First-principles data

Measurements on undoped Al2O3 (α, R-3c) find a band gap of 8.8 eV (direct). Within HSE, a vanadium-on-aluminum substitution in Rh2O3(II)-type Al2O3 (12.5% V-doped) is found to have a theoretical largest spacing between adjacent energy levels near the Fermi level of 3.333 eV, a theoretical energy separation between the highest filled and lowest empty states of 3.333 eV and a net spin magnetization integrated over the cell of 2 μ_B.
Within r²SCAN, Ga4Al3As6Sb (R3m) is found to have a theoretical largest spacing between adjacent energy levels near the Fermi level of 0.359 eV and a theoretical energy separation between the highest filled and lowest empty states of 0.359 eV.
Within r2SCAN0, antiperovskite AlCY3 (remark: doubtful) is found to have a theoretical largest spacing between adjacent energy levels near the Fermi level of 0.760 eV and a theoretical energy separation between the highest filled and lowest empty states of 0.760 eV.
Within rev-vdW-DF2, SSeTlY (P63mc, no. 186) is found to have a theoretical largest spacing between adjacent energy levels near the Fermi level of 1.271 eV and a theoretical energy separation between the highest filled and lowest empty states of 1.271 eV.
Within LDA, Co substituting for Cu in Cu3NbS3Se (R3m) (1 in 12) (remark: doubtful) is found to have a theoretical largest spacing between adjacent energy levels near the Fermi level of 0.774 eV.
As measured, undoped Ag5SbS4 (stephanite, Cmc21) has a band gap of 1.6 eV. Within r²SCAN, Pb substituting for Sb in Ag5SbS4 (Cmc21) (1 in 4) is found to have a theoretical largest spacing between adjacent energy levels near the Fermi level of 0.930 eV and a theoretical energy separation between the highest filled and lowest empty states of 0.000 eV.
Within HSE, Cd3S2Se (R3) is found to have a theoretical largest spacing between adjacent energy levels near the Fermi level of 1.913 eV and a theoretical energy separation between the highest filled and lowest empty states of 1.913 eV.
As measured, undoped LaO4V (monoclinic monazite, P21/c) has a band gap of 3.4 eV (powder, 300 K, diffuse reflectance). A tantalum-on-vanadium substitution in m-LaO4V (1 of 4 replaced) was studied in r²SCAN, where its theoretical largest spacing between adjacent energy levels near the Fermi level equals 3.858 eV and its theoretical energy separation between the highest filled and lowest empty states equals 3.858 eV.
Within SOGGA, Cs4Ag2PBi (Amm2) is found to have a theoretical largest spacing between adjacent energy levels near the Fermi level of 0.882 eV and a theoretical energy separation between the highest filled and lowest empty states of 0.882 eV.
Within HSE06@PBE, a neutral Rb-on-Cs antisite in CsRbH2 (P4/mmm) (32-atom cell) is found to have a theoretical largest spacing between adjacent energy levels near the Fermi level of 3.234 eV and a theoretical energy separation between the highest filled and lowest empty states of 3.234 eV.
Al4As8Ga3In (Cm, no. 8) was studied in HSE, where its theoretical largest spacing between adjacent energy levels near the Fermi level equals 1.364 eV and its theoretical energy separation between the highest filled and lowest empty states equals 1.364 eV.
A neutral S interstitial in Sr2B2S5 (P1) (36-atom cell) was studied in r²SCAN, where its theoretical largest spacing between adjacent energy levels near the Fermi level equals 2.874 eV and its theoretical energy separation between the highest filled and lowest empty states equals 2.874 eV.
Within r²SCAN, a neutral antimony-on-vanadium antisite in O5SbV (C2/c, no. 15) (simulation box of 28 atoms) is found to have a theoretical largest spacing between adjacent energy levels near the Fermi level of 2.583 eV and a theoretical energy separation between the highest filled and lowest empty states of 2.583 eV.
Within HSE, P4PtSi4 (P1, no. 1) is found to have a theoretical largest spacing between adjacent energy levels near the Fermi level of 0.391 eV and a theoretical energy separation between the highest filled and lowest empty states of 0.391 eV.
Na2ScTlCl6 (R3) was studied in HSE, where its theoretical largest spacing between adjacent energy levels near the Fermi level equals 4.764 eV and its theoretical energy separation between the highest filled and lowest empty states equals 4.764 eV.
Within GGA-PBEsol, HfMn2O6Sn (R3, no. 146) is found to have a theoretical largest spacing between adjacent energy levels near the Fermi level of 0.984 eV and a theoretical energy separation between the highest filled and lowest empty states of 0.984 eV.
Within r²SCAN, Be2MgP2 (P-3m1, no. 164) is found to have a theoretical largest spacing between adjacent energy levels near the Fermi level of 1.068 eV and a theoretical energy separation between the highest filled and lowest empty states of 1.068 eV.
When AgAlTe2 (I-42d) is measured, the band gap is 2.27 eV. chalcopyrite AgAlTe2 was studied in HSE12, where its theoretical largest spacing between adjacent energy levels near the Fermi level equals 2.475 eV and its theoretical energy separation between the highest filled and lowest empty states equals 2.475 eV.
A neutral Sr vacancy in Sr4PbSe5 (I4/m) (30-atom cell) was studied in TASK, where its theoretical largest spacing between adjacent energy levels near the Fermi level equals 2.621 eV and its theoretical energy separation between the highest filled and lowest empty states equals 0.514 eV.
Within GGA-PBEsol, an arsenic-on-selenium substitution (site 3 of 3) in a sheet of SSe3Zr2 (1 of 18 replaced) is found to have a theoretical largest spacing between adjacent energy levels near the Fermi level of 0.230 eV and a theoretical energy separation between the highest filled and lowest empty states of 0.000 eV.
In3Ga5As8 (Pm) was studied in HSE, where its theoretical largest spacing between adjacent energy levels near the Fermi level equals 0.756 eV and its theoretical energy separation between the highest filled and lowest empty states equals 0.756 eV.
Experimentally, S2Ti (C6 (CdI2 type), P-3m1) has an optical gap of 0.7 eV (298 K, near-stoichiometric, slightly Ti-rich). cubic S2Ti was studied in HISS, where its theoretical largest spacing between adjacent energy levels near the Fermi level equals 0.616 eV and its theoretical energy separation between the highest filled and lowest empty states equals 0.616 eV.
When S2Sn (P-3m1) is measured, the band gap is 2.22 eV (single crystal, n-type, grown by chlorine vapor transport). Within CAM-B3LYP, S2Sn (R-3m, no. 166) is found to have a theoretical largest spacing between adjacent energy levels near the Fermi level of 4.891 eV and a theoretical energy separation between the highest filled and lowest empty states of 4.891 eV.
A neutral aluminum vacancy (site 3 of 3) in Al3Ga3InSb7 (P1, no. 1) (simulation box of 28 atoms) was studied in HSE, where its theoretical largest spacing between adjacent energy levels near the Fermi level equals 0.354 eV and its theoretical energy separation between the highest filled and lowest empty states equals 0.000 eV.
A sodium-on-lithium substitution (site 1 of 2) in IrLi3O4 (P-1, no. 2) (1 of 18 replaced) was studied in r2SCANh, where its theoretical largest spacing between adjacent energy levels near the Fermi level equals 1.819 eV, its theoretical energy separation between the highest filled and lowest empty states equals 1.819 eV, its net spin magnetization integrated over the cell equals 0.000 μ_B and its highest spin moment of any atom equals 0.960 μ_B.
Within HSE, In7P2Sb5 (P1, no. 1) is found to have a theoretical largest spacing between adjacent energy levels near the Fermi level of 0.265 eV and a theoretical energy separation between the highest filled and lowest empty states of 0.265 eV.
Within HSE06+D3(BJ), an iodine-on-selenium substitution in Ge2S3Se (Cm, no. 8) (25% I-doped) is found to have a theoretical largest spacing between adjacent energy levels near the Fermi level of 1.747 eV and a theoretical energy separation between the highest filled and lowest empty states of 0.000 eV.
A tellurium-on-sulfur substitution (site 3 of 8) in Cd5Hg3S8 (P3m1, no. 156) (1 of 24 replaced) was studied in HSE12 (remark: doubtful), where its theoretical largest spacing between adjacent energy levels near the Fermi level equals 1.302 eV.
A neutral silicon vacancy (site 1 of 3) in Ge12Si3Sn (Pm, no. 6) (simulation box of 32 atoms) was studied in HSE, where its theoretical largest spacing between adjacent energy levels near the Fermi level equals 0.526 eV and its theoretical energy separation between the highest filled and lowest empty states equals 0.526 eV.
Mg3S2Te4Zn3 (P1, no. 1) was studied in AM05, where its theoretical largest spacing between adjacent energy levels near the Fermi level equals 1.296 eV and its theoretical energy separation between the highest filled and lowest empty states equals 1.296 eV.
C4CoLiO4 (P-43m, no. 215) was studied in HSE, where its theoretical largest spacing between adjacent energy levels near the Fermi level equals 5.422 eV and its theoretical energy separation between the highest filled and lowest empty states equals 5.422 eV.
Within HSE, P substituting for C (next to 1 H) in ZnC4H2O4 (C2/c) (1 in 16) (remark: doubtful) is found to have a theoretical largest spacing between adjacent energy levels near the Fermi level of 2.157 eV.